| Compound | Space group | System | Functional | Remark | Magnetic moment per atom [Bohr magnetons per atom] | observed |
|---|---|---|---|---|---|---|
| hexagonal VZnGa | P63/mmc | under 3 GPa | OFR2 | - | 0.39 | - |
| cubic CrCl3 | Pm-3m | - | LDA | not the ground state | 0.75 | CrCl3 (rhombohedral low-temperature phase, R-3): saturation moment per atom 0.75 μB (in a saturating field, 2 K, magnetization) |
| tetragonal CrHfF6 | I4/mmm | AFM, alternating (101) planes | PBEsol | - | 0.00 | - |
| tetragonal Pb2CuFeO3S | P4/nmm | - | r²SCAN | - | 0.60 | - |
| Ce2FeGe4 | Amm2 | +2% uniaxial strain along [100], other dimensions held | PBEsol | - | 0.13 | - |
| trigonal Sr3MgFe2O9 | P-3m1 | (0001) plane strained biaxially by -4.5% | DD-RSH-CAM | - | 0.00 | - |
| tetragonal MnZnCu2Te4 | P-42m | - | PBEsol | not the ground state | 0.00 | - |
| tetragonal Fe3Co2 | I4/mmm | - | r²SCAN+rVV10 | - | 2.35 | - |
| tetragonal MnNiZn6 | I4/mmm | under 6 GPa | LDA | - | 0.00 | - |
| hexagonal MnMoIr6 | P-6m2 | ↑↑ spin arrangement | r²SCAN | - | 0.34 | - |
| Co4IrAl5 | P4/mmm | - | r²SCAN | doubtful | 0.01 | - |
| tetragonal Pd5Mn2Sb | I4/mmm | - | LDA | not the ground state | 1.06 | - |